SevenNet-l3i5 (machine-learned potential) run on MgY2HfO6 [R3] finished: volume = 13.1 Å³ per atom
PBEsol run on Ru7Al2 [P-3m1], on the lattice of Fe7Al2 finished: mean distance to the nearest neighbour = 2.384 Å, mean distance from the Ru site to its first shell of neighbours = 2.543 Å
PBEsol+SOC run on AgCoFeV [Pmmm, orthorhombic] (remark: doubtful) finished: density of states within about 0.2 eV of the Fermi level = 0.865 states/eV per atom, largest spin moment on one atom = 1.765 μB, largest orbital moment on one atom, in size = 0.051 μB
r2SCAN run on B₄Mn₃ [Immm, orthorhombic] finished: density of states within about 0.2 eV of the Fermi level = 0.274 states/eV per atom, spin polarisation near the Fermi level = 9.41 %, largest spin moment on one atom = 2.567 μB; vs measured: ordered moment = 0.44 μB (powder, for Mn, Mn at 4(g) site, neutron diffraction)
r2SCAN run on F₆HgMgRb₂ [Fm3̄m, cubic] finished: lowest optical phonon at the zone centre (negative if imaginary) = 56.24 cm⁻¹
HSE06+D3 run on C16H10CdN4O2 [P-1] finished: electron effective mass = 5.72 electron masses
SevenNet-l3i5+D3(BJ) (machine-learned potential) run on O₅Sr₂Y₂ [P4/mmm, tetragonal] finished: formation energy = -3.07 eV per atom
r2SCAN run on Cu₃NiPdSc [R3m, rhombohedral], +0.5% (0001) biaxial strain finished: strain normal to the (0001) plane = -0.429 %
r2SCAN run on Ba₂CuO₃ [Immm, orthorhombic], -2.4% (001) biaxial strain finished: density of states within about 0.2 eV of the Fermi level = 0.117 states/eV per atom, mean in-plane stress, positive in tension = -4.252 GPa
r2SCAN+D3(BJ) run on C₁₆H₁₁ClO [P1, triclinic] finished: volume = 9.9 Å³ per atom; vs measured: volume = 10.22 Å³/atom (100 K, diffraction)
r2SCAN run on RaAs2O6 [P-31m], +1.6% uniaxial strain along [1-100] finished: energy relative to the unstrained cell = 1.953 meV/atom, uniaxial stress, positive in tension = 2.992 GPa
HSE06 run on As₂CdLaLi [P3m1, trigonal] finished: bulk modulus = 60 GPa
r2SCAN run on GaNi₄Sc₅ [P4/mmm, tetragonal] finished: density = 5.414 g/cm³, mean distance to the nearest neighbour = 2.743 Å, lattice constant a = 3.175 Å, lattice constant c = 16.11 Å, mean distance from the Ni site to its 8 nearest neighbours = 2.735 Å
PBEsol+DMFT run on AlCFeNi₂ [P4/mmm, tetragonal] finished: largest lasting moment of a d shell in the paramagnet = 0.916 μB, largest instantaneous moment of a d shell = 1.897 μB, mass enhancement of the quasiparticles = 2.285
Hartree-Fock run on Cd₃MnTe₄ [R3m, rhombohedral], AFM stacking of FM (101̄0) layers finished: calculated band gap = 7.48 eV
LDA run on Al3Se2S [C2/m], C2/m order finished: density of states within about 0.4 eV of the Fermi level = 0.402 states/eV per atom
TASK run on 1T-PtS₂, +4.5% [112̄0]/[0001] shear strain (remark: doubtful) finished: electron effective mass = 0.34 electron masses
optB88-vdW run on Bi₂GaIn [P3m1, trigonal] finished: calculated band gap = 0.00 eV
PET-OMat-S (machine-learned potential) run on Fe5CoPd2Ni2 [P4/mmm], -1% biaxial strain in the (001) plane finished: energy relative to the unstrained cell = -0.026 meV/atom, mean in-plane stress, positive in tension = -0.832 GPa
r2SCAN run on CdCu₂S₄Si [Pmn2₁, orthorhombic], under 2.5 GPa finished: onset of strong absorption (10 per μm) = 3.096 eV, reflectance at 589 nm = 23.34 %, refractive index at 589 nm = 2.866, extinction coefficient at 589 nm = 0.084, refractive index at 193 nm = 2.211, extinction coefficient at 193 nm = 1.581
PBEsol run on MgPbSeTe [Pmm2, orthorhombic] finished: volume = 29.2 Å³ per atom
r2SCAN+D3(BJ) run on GaS [R3̄m, rhombohedral], -1% (101̄0) biaxial strain finished: electron effective mass = 0.49 electron masses
PBEsol run on BiBr₆InNa₂ [R3, rhombohedral] finished: hole mass (harmonic mean over directions) = 0.651 m_e
CHGNet 0.3.0+D3(BJ) (machine-learned potential) run on HfS₅TeZr₂ [P1, triclinic], (001) in-plane biaxial strain of +2%, no out-of-plane cell relaxation finished: energy relative to the unstrained cell = 4.517 meV/atom, mean in-plane stress, positive in tension = 1.435 GPa